clinopyroxene MgGeO₃, (001) slab, d_slab = 10.2 Å by PBE0@PBE -> theoretical E_g 5.18 eV [measured: bulk MgGeO3 (Pbca): optical gap 5.68 eV (polycrystal, 295 K, diffuse reflectance)]
zinc-blende InAs (space group F-43m), neutral In interstitial, 32-atom cell by PBEsol -> max. displacement of host atoms 0.148 Å
WMo3Ge4Si4 (space group P4mm), neutral W-on-Mo antisite (next to 5 Ge and 5 Si), 24-atom cell by r2SCAN -> DOS within ~0.4 eV of E_F 0.145 states/eV per atom
Zr3Se4S2, sheet by PBE -> E_vac − E_VBM 5.90 eV
CdHgSSe (space group R3m), (112̄0) slab, d_slab = 4.3 Å by PBE+D3 (remark: doubtful: it includes the strain energy of another functional's geometry) -> γ_surf 0.43 J/m^2
PbSi2Ge3 (space group I-4m2), (100) surface, 6.2 Å film by PBE -> mean nearest-neighbour (NN) spacing 2.532 Å, z_max − z_min of the slab's atomic positions 4.677 Å, shortest nearest-neighbor distance 2.424 Å
NbReSi (space group P31m), aluminum replacing silicon (6-fold site), on 1 of 9 sublattice sites by r2SCAN -> DOS within ~0.4 eV of E_F 0.499 states/eV per atom
OsPt₄ (space group R3̄m) by PBEsol -> DOS within ~0.2 eV of E_F 1.206 states/eV per atom
Al₃PAsSb (space group Cm), (010) slab, d_slab = 4.1 Å by r2SCAN -> E_vac − E_VBM 5.80 eV
Ag₅SbS₄ (space group Cmc2₁) by r2SCAN -> atomic volume 21.3 Å³/atom [measured: volume 20.87 Å³/atom (diffraction)]
rutile (TiO₂), (110) slab, d_slab = 9.6 Å by PW91 -> E_vac − E_VBM 7.26 eV [measured: ionisation energy 8 eV ((110) face)]
alpha-Th, (110) slab, d_slab = 5.3 Å by r²SCAN+SOC (remark: doubtful: it includes the strain energy of another functional's geometry) -> γ_surf 1.37 J/m^2